DFT results

compound; space group; system; experimental value; functional; result
IrCu2Al3; Fmm2, #42; -; -; r2SCAN meta-GGA; "length of lattice vector a 4.611 angstrom; lattice constant b 8.294 angstrom; lattice constant c 8.594 angstrom; crystallographic density Dx 8.089 g cm⁻³; nearest-neighbor distance averaged over all atoms 2.416 angstrom"
15R-ZnS; -; -; "a = 3.82, c = 46.8 Å (15R, hexagonal axes); ZnS (wurtzite 2H, P63mc): density = 4.09 g/cm³ (X-ray density)"; GGA-PBEsol; "length of lattice vector a 3.787 angstrom; lattice constant c 46.47 angstrom; crystallographic density Dx 4.205 g cm⁻³; nearest-neighbor distance averaged over all atoms 2.320 angstrom; shortest center-to-vertex distance in the Zn coordination polyhedron 2.319 angstrom; maximum first-shell Zn–neighbour separation r_max 2.325 angstrom"
CoPdSbAs; Pmm2, #25; (001) in-plane biaxial strain of +1.2%; -; r2SCAN meta-GGA; "length of lattice vector a 3.817 angstrom; lattice constant b 5.430 angstrom; lattice constant c 6.627 angstrom; crystallographic density Dx 8.755 g cm⁻³; nearest-neighbor distance averaged over all atoms 2.500 angstrom; shortest center-to-vertex distance in the Pd coordination polyhedron 2.639 angstrom"
CrF2; P21/c, #14; (100) in-plane biaxial strain of +2.4%; "CrF2 (P21/c): a = 3.513, b = 4.713, c = 5.565 Å (293 K, powder XRD, on the paper's own axes); unstrained CrF2 (monoclinic, P21/c): density = 3.79 g/cm³"; PBE+D3(BJ); "length of lattice vector a 3.557 angstrom; lattice constant b 4.783 angstrom; lattice constant c 5.645 angstrom; crystallographic density Dx 3.717 g cm⁻³; nearest-neighbor distance averaged over all atoms 1.992 angstrom; shortest center-to-vertex distance in the F coordination polyhedron 1.992 angstrom"
TaMo3N4; R-3m, #166; under 1.5 GPa pressure; -; r2SCAN meta-GGA; "length of lattice vector a 3.068 angstrom; lattice constant c 30.10 angstrom; crystallographic density Dx 10.65 g cm⁻³; nearest-neighbor distance averaged over all atoms 2.160 angstrom; mean bond length between the Mo site and its 6 nearest neighbours 2.182 angstrom"
SrCaCu2Se4; P4/mmm, #123; -; -; GGA-PBE; "length of lattice vector a 4.897 angstrom; lattice constant c 8.160 angstrom; crystallographic density Dx 4.843 g cm⁻³; nearest-neighbor distance averaged over all atoms 2.643 angstrom; shortest center-to-vertex distance in the Ca coordination polyhedron 3.131 angstrom; maximum first-shell Ca–neighbour separation r_max 3.131 angstrom"
BN; P-6m2, #187; (0001) in-plane biaxial strain of +2%; "unstrained BN (phase not stated): density = 2.25 g/cm³ (ceramic, 0 to 5% porosity); unstrained BN (α-BN, graphite type, P-6m2): a = 2.504, c = 6.674 Å"; rev-vdW-DF2; "length of lattice vector a 2.563 angstrom; lattice constant c 6.520 angstrom; crystallographic density Dx 2.223 g cm⁻³; nearest-neighbor distance averaged over all atoms 1.479 angstrom; shortest center-to-vertex distance in the B coordination polyhedron 1.479 angstrom; maximum first-shell B–neighbour separation r_max 1.479 angstrom"
Cu2MgSnS4; P-3m1; at 2 GPa; -; GGA-PBE; "length of lattice vector a 3.822 angstrom; lattice constant c 14.02 angstrom; crystallographic density Dx 3.729 g cm⁻³; nearest-neighbor distance averaged over all atoms 2.230 angstrom; shortest center-to-vertex distance in the Sn coordination polyhedron 2.653 angstrom; maximum first-shell Sn–neighbour separation r_max 2.653 angstrom"
K2Bi2Mn2O7; P-3m1, #164; -; -; PBE+U; "length of lattice vector a 6.120 angstrom; lattice constant c 8.347 angstrom"
In2NAs; R3m, #160; -; -; GGA-PBE; "length of lattice vector a 3.927 angstrom; lattice constant c 20.02 angstrom; crystallographic density Dx 5.934 g cm⁻³; nearest-neighbor distance averaged over all atoms 2.322 angstrom; shortest center-to-vertex distance in the N coordination polyhedron 2.185 angstrom; maximum first-shell N–neighbour separation r_max 2.338 angstrom"
antiperovskite Cr3GaN; Pm-3m; -; a = 3.879 Å (cubic antiperovskite); GGA-PBEsol; "length of lattice vector a 3.777 angstrom; crystallographic density Dx 7.385 g cm⁻³; nearest-neighbor distance averaged over all atoms 2.045 angstrom"
Mg3Zn4S3Se4; Imm2, #44; (001) in-plane biaxial strain of -4.5%; -; GGA-PBEsol; "length of lattice vector a 3.808 angstrom; lattice constant b 3.808 angstrom; lattice constant c 41.74 angstrom; crystallographic density Dx 4.096 g cm⁻³; nearest-neighbor distance averaged over all atoms 2.391 angstrom; shortest center-to-vertex distance in the Mg coordination polyhedron 2.423 angstrom"
CrTiHfN3; P3m1, #156; -; -; GGA-PBEsol; "length of lattice vector a 3.064 angstrom; lattice constant c 7.173 angstrom; crystallographic density Dx 9.124 g cm⁻³; nearest-neighbor distance averaged over all atoms 2.111 angstrom"
Ti3GeO8; Pm, #6; uniaxially strained by +1% along [010]; -; GGA-PBEsol; "length of lattice vector a 5.893 angstrom; lattice constant b 3.764 angstrom; lattice constant c 8.769 angstrom; crystallographic density Dx 2.939 g cm⁻³; nearest-neighbor distance averaged over all atoms 1.823 angstrom; shortest center-to-vertex distance in the Ge coordination polyhedron 1.754 angstrom"
PdNi2ZnSb4; P2/m, #10; (100) in-plane biaxial strain of +3%; -; GGA-PBE; "length of lattice vector a 5.202 angstrom; lattice constant b 4.265 angstrom; lattice constant c 7.420 angstrom; crystallographic density Dx 7.831 g cm⁻³; nearest-neighbor distance averaged over all atoms 2.638 angstrom; shortest center-to-vertex distance in the Zn coordination polyhedron 2.601 angstrom"
PbAl2ZrO6; P4/mmm, #123; under 8 GPa pressure; -; GGA-PBEsol; "length of lattice vector a 3.652 angstrom; lattice constant c 7.371 angstrom; crystallographic density Dx 7.574 g cm⁻³; nearest-neighbor distance averaged over all atoms 1.968 angstrom; shortest center-to-vertex distance in the Pb coordination polyhedron 2.582 angstrom; maximum first-shell Pb–neighbour separation r_max 2.784 angstrom"